TaW₂ (Fd-3m) / r2SCAN-L / computed bandgap 0.00 eV
beryllium selenide (BeSe) (P6₃/mmc), under 4 GPa pressure / HSE06 hybrid DFT / unit-cell edge length a 3.450 angstrom / unit cell dimension c 5.449 angstrom / mass per unit volume 5.201 g cm⁻³ / mean nearest-neighbour distance 2.413 angstrom / shortest bond length from Se to its first coordination sphere 2.413 angstrom / maximum distance from Se to its first-shell neighbors 2.413 angstrom [lab value: BeSe (F-43m) at ambient pressure: density 4.32 g/cm³]
GeBi₆Te₁₀ (R-3m) / PET-MAD-S 1.6+D3(BJ) (machine-learned potential) / heat of formation -0.26 eV atom⁻¹ [lab value: formation enthalpy -312.8 kJ/mol (powder, 298 K, EMF of concentration cells)]
Ti₆RhCu (I4/mmm) / r2SCAN meta-GGA / unit-cell edge length a 4.286 angstrom / unit cell dimension c 13.72 angstrom / mass per unit volume 5.976 g cm⁻³ / mean nearest-neighbour distance 2.708 angstrom
zircon-type bismuth orthovanadate, (100) in-plane biaxial strain of -0.8% / MACE-MPA-0 (machine-learned potential) / cell volume per atom 14.6 Å^3/atom [lab value: unstrained BiVO4 (I41/amd): volume 14.63 Å³/atom (diffraction)]
A15 Ta₃Sn, (110) in-plane biaxial strain of +2% / MVS / electronic density of states near the Fermi level (within about 0.2 eV) 0.831 states/eV per atom
lithium metaantimonate (LiSbO₃) (R-3c) / DFT (PBEsol) / computed bandgap 2.10 eV
NbMoO₅ (Pmma), lattice fixed to that of IrMoO₅ / rMS-RPBEl / electronic density of states near the Fermi level (within about 0.4 eV) 0.265 states/eV per atom
RbK₅P₂ (P3m1) / PET-OMat-S (machine-learned potential) / C44 5.07 GPa / VRH Poisson's ratio 0.320 / speed of sound (longitudinal, polycrystalline) 3.235 km s⁻¹ / polycrystalline transverse sound velocity 1.666 km s⁻¹ / elastic-constant Debye temperature TD 166.4 K
V₃Nb₂Al (P4/mmm) / HSE06 hybrid DFT / lowest zone-center optical phonon frequency (negative if imaginary) 85.65 cm⁻¹
Al2SnGeO7 (Cm) / r2SCAN meta-GGA / heat of formation -2.44 eV atom⁻¹
Ba₂SrAg₃In₉ (Fmm2) / rev-vdW-DF2 / computed bandgap 0.00 eV